- Ca2CoRu3B4 [P-4m2], (001) surface: RPBE (remark: on the second side of (001), next to B and Ca) Ea(H2(g) dissociative adsorption, RPBE) 0.73 eV, transition-state energy ETS for dissociative adsorption of H2 with the RPBE functional 0.73 eV, RPBE energy of H2 fragments coadsorbed on neighboring sites 0.38 eV
- Na3B5O8S [P21/c], interstitial H: r²SCAN, against HSE06's band edges donor ionization energy ΔED from the conduction band edge 2.90 eV, distance of the deepest charge transition level from the closer band edge 2.31 eV, energy of the defect's acceptor level (E_VBM = 0) 2.31 eV, formation energy of H_i⁺ at the VBM relative to H2 gas -0.62 eV
- Sb2S3 [Pnma]: HSE06+D3 computed smallest valence-to-conduction band separation at the same k-point 1.68 eV, computed SOC-corrected band gap 1.59 eV, D_calc 4.91 g/cm3, energy relative to the most stable decomposition products -82 meV atom⁻¹; vs experimental value: smallest direct gap = 1.72 eV (single crystal, direct, optical absorption), band gap = 1.7 eV (orthorhombic, 300 K), density = 4.64 g/cm³ (288 to 298 K)
- Ra2HoNbO6 [Fm-3m], F_{O}: the study of a defect in HSE06 (on r²SCAN's structures) (remark: 4f levels left out) HSE06 ionization energy of the deepest defect level, measured from the nearer band edge 0.32 eV, EC − ED of the dopant (HSE06) 0.32 eV
- Ni15RhSi8O32 [P-1]: HSE06 cell volume per atom 9.4 Å^3/atom
- AgZn2AlTe4 [I-4]: G0W0 with spin-orbit coupling computed Eg 1.92 eV
- AgIn2AsS2 [I-4m2], (001) surface: r²SCAN+rVV10 (remark: may be polar) surface energy γ 1.10 J/m2
- K4GeSe4 [P-42_1c]: r²SCAN+rVV10 enthalpy of formation -1.13 eV atom⁻¹
- NiV2S4 [P-3m1], (0001) slab: r²SCAN+rVV10 surface energy γ 0.22 J/m2
- AgVN2 [I-42d]: r2SCAN G 37 GPa, Young's modulus 103 GPa
- Sc2Mg3Tl3 [Pmmm]: r2SCAN cell volume per atom 22.5 Å^3/atom
- Ga(NO2)(NO3)4 [I-4]: r²SCAN+rVV10 cell volume per atom 12.0 Å^3/atom; vs experimental value: Ga(NO2)(NO3)4 (C2): volume = 12.78 Å³/atom (173 K, diffraction)